Calculated properties

At the HSE06@PBE level, RbCsSiBrI5 (Imm2) ((001)-plane biaxial strain: +0.8%) shows a computed minimum direct band gap of 1.116 eV.
According to HSE06, RuAsP (Pmn21) has a computed minimum direct band gap of 1.593 eV.
According to PBE0@PBE, PbSnI6 (R3) has a computed minimum direct band gap of 1.906 eV.
At the GW (G0W0@PBE) level, GeSi5C6 (P31m) ((10-10)-plane biaxial strain: +0.5%) shows a computed minimum direct band gap of 3.127 eV.
According to HSE06@PBE, a two-dimensional structure of MoSSe (uniaxial strain of +1.6% in the sheet plane, transverse to the shortest primitive vector, no Poisson relaxation) has a computed minimum direct band gap of 2.159 eV.
According to HSE06@PBE, ordered Sn0.5Si0.5O2 (P21/c) (under an applied pressure of 4 GPa) has a computed minimum direct band gap of 4.167 eV.
According to PBE+D3(BJ), BiAlO3 (R3m) (+1.5% biaxial strain in the (0001) plane) has a computed minimum direct band gap of 2.997 eV.
At the r²SCAN level, Mn4O3S3 (R32) ((0001)-plane biaxial strain: +1.5%) shows a computed minimum direct band gap of 0.397 eV.
At the HSE06@PBE level, a two-dimensional structure of BiSb3Te6 shows a computed minimum direct band gap of 1.270 eV.
Experiment gives W0.75Mo0.25S2 (alloy, P63/mmc) a band gap of 2.27 eV (1 layer, 300 K, scanning tunnelling spectroscopy). According to PBEsol, ordered W0.75Mo0.25S2 (P-6m2) has a computed minimum direct band gap of 1.516 eV.
At the PBEsol level, Al2CS (P3m1) shows a computed minimum direct band gap of 2.210 eV.
At the r²SCAN level, cesium scandium molybdate (P-3m1) shows a computed minimum direct band gap of 4.127 eV.